MoC (molybdenum carbide) [P6_3/mmc, No. 194]
functional: LDA
electronic density of states near the Fermi level (within about 0.4 eV): 0.360 states/eV per atom

Mn2MoN (manganese molybdenum nitride) [R3m, No. 160], (11-20) biaxial strain, ε = +1%
functional: PBEsol
electronic density of states near the Fermi level (within about 0.2 eV): 1.044 states/eV per atom
avg. Fermi velocity vF: 2.555 10⁵ m/s
spin polarization P close to the Fermi level: -10.60 %
largest local magnetic moment (spin contribution): 1.109 μ_B
energy difference ΔE with respect to the unstrained lattice: 2.881 meV/atom
mean in-plane stress σ∥ (positive = tensile): 4.321 GPa

intermetallic CdIrNiGa [F-43m, No. 216]
functional: r²SCAN
formation energy per atom: -0.1 eV per atom

C4H8CuN2O4 [P2_1/c, No. 14], under 6 GPa pressure
functional: PET-OMat-S+D3(BJ) (machine-learned potential)
mean atomic volume: 7 Å3/atom
expt.: C4H8CuN2O4 (P21/c) at ambient pressure: volume 8.43 Å³/atom (298 K, diffraction)

intermetallic Co7Ir [P4/mmm, No. 123]
functional: PBEsol
formation energy per atom: 0.1 eV per atom

intermetallic PdAu2In6 [C2/m, No. 12], chemically ordered, Immm
functional: PBEsol
electronic density of states near the Fermi level (within about 0.4 eV): 0.342 states/eV per atom

KNaBeGeCl6 [R3, No. 146], (0001) biaxial strain, ε = +1%
functional: r²SCAN
remark: doubtful
direction-averaged hole mass mh (harmonic mean): 4.699 mₑ

BiVO3 (bismuth vanadium oxide) [R3c, No. 161]
functional: PET-OMat-S (machine-learned potential)
bulk modulus: 117 GPa
expt.: BiVO3 (Pm-3m): bulk modulus 165 GPa (synchrotron powder XRD on decompression in a diamond anvil cell)

SrYF5 [P4/mmm]
functional: HSE06
computed band gap: 8.7 eV

CsRbK2Ca4Sb4 [I4mm, No. 107]
functional: PBEsol
mean atomic volume: 39 Å3/atom

AuInSb (gold indium antimonide) [I4mm, No. 107]
functional: HSE06
mean atomic volume: 23 Å3/atom

MnC2N2S2 [C2/m, No. 12], 120° spiral magnetic order
functional: B3PW91
total magnetic moment per atom: 0.0 μB/atom

intermetallic Co2Pt [P-3m1, No. 164], (0001) biaxial strain, ε = +1%
functional: PBEsol
computed band gap: 0.0 eV

KUF6 (potassium uranium fluoride) [R-3, No. 148]
functional: SevenNet-l3i5 (machine-learned potential)
formation energy per atom: -3.5 eV per atom
expt.: KUF6 (C2/m): formation enthalpy -2715 kJ/mol (298.15 K, solution calorimetry)

NaMg5 [P6/mmm]
functional: BLYP
lowest Γ-point phonon frequency excluding acoustic modes (imaginary reported as negative): 38.87 cm⁻¹

VB3 (vanadium boride) [R-3m, No. 166]
functional: LDA (VWN)
electronic density of states near the Fermi level (within about 0.2 eV): 0.170 states/eV per atom

intermetallic RhCo2 [Fd-3m, No. 227]
functional: LDA
formation energy per atom: 0.1 eV per atom

NbB2 (niobium boride) [R-3m, No. 166], fixed MoB2 cell
functional: OFR2
computed band gap: 0.0 eV
expt.: unstrained NbB2 (P6/mmm): band gap 0 eV (a metal, no gap)

LiAgSr2Te2F2 [P-4m2]
functional: PET-MAD-S 1.6 (machine-learned potential)
elastic stiffness constant C44: 26.79 GPa
VRH Poisson's ratio: 0.287
longitudinal wave speed cL in a polycrystal: 3.849 km/s
shear sound speed (polycrystalline): 2.104 km/s
θD from elastic constants: 247.4 K

RbI (rubidium iodide) [R3m, No. 160]
functional: HSE06
computed band gap: 4.7 eV
expt.: RbI (rocksalt, Fm-3m): band gap 6.1 eV

half-Heusler HfPtPb [F-43m, No. 216]
functional: AM05
lowest Γ-point phonon frequency excluding acoustic modes (imaginary reported as negative): 130.8 cm⁻¹

NaLiNb2Te4 (sodium lithium niobium telluride) [P-3m1, No. 164]
functional: PBEsol
lowest Γ-point phonon frequency excluding acoustic modes (imaginary reported as negative): 32.84 cm⁻¹

AgAlO2 (silver aluminum oxide) [Pna2_1, No. 33]
functional: M08-SO
computed minimum vertical band gap: 5.335 eV

Ca2Mg3Cu2 [C2/m]
functional: PET-OMat-S (machine-learned potential)
remark: without LO-TO splitting
highest Γ-point phonon frequency: 253 cm⁻¹

CoTe (cobalt telluride) [P4/nmm, No. 129]
functional: rVV10
electronic density of states near the Fermi level (within about 0.2 eV): 1.027 states/eV per atom
avg. Fermi velocity vF: 2.806 10⁵ m/s

Zr5CrN6 (zirconium chromium nitride) [C2/m, No. 12]
functional: HSE06
remark: not the ground state
electronic density of states near the Fermi level (within about 0.4 eV): 0.219 states/eV per atom
spin polarization P close to the Fermi level: -6.40 %
largest local magnetic moment (spin contribution): 2.574 μ_B

Al3In2P2Sb3 [Cm]
functional: PET-OMat-S (machine-learned potential)
G_Hill: 29.04 GPa
isotropic Young's modulus in the Voigt–Reuss–Hill (VRH) scheme: 73.53 GPa
VRH Poisson's ratio: 0.266
Vickers hardness HV from an empirical formula: 4.385 GPa
longitudinal wave speed cL in a polycrystal: 4.599 km/s
shear sound speed (polycrystalline): 2.596 km/s

BaSrLaTaO6 [Cm, No. 8]
functional: HSE06
threshold energy for strong absorption (10 per micrometer): 5.940 eV
589 nm reflectivity: 10.88 %
RI at 589 nm: 1.985
extinction coefficient κ (λ = 589 nm): 0.000
RI at 193 nm: 2.852
extinction coefficient κ (λ = 193 nm): 0.496

beta-Ga2Se3 [Cc, No. 9], uniaxial strain ε = +0.5% along [010]
functional: M05-2X
computed minimum vertical band gap: 4.693 eV
expt.: unstrained Ga2Se3 (β, Cc): band gap 1.98 eV (300 K, electrical)

GeWSSe3 [Pm, No. 6]
functional: LDA
remark: doubtful: it includes the strain energy of another functional's geometry
formation energy per atom: -0.3 eV per atom

Ta3B4 (tantalum boride) [Immm, No. 71]
functional: PBEsol
electronic density of states near the Fermi level (within about 0.2 eV): 0.262 states/eV per atom

intermetallic Ir3Rh5 [P4/mmm, No. 123]
functional: r²SCAN
lattice parameter a: 2.701 Å
c: 15.32 Å
volumetric mass density: 16.22 g/cm³
mean distance to the closest neighbouring atom: 2.690 Å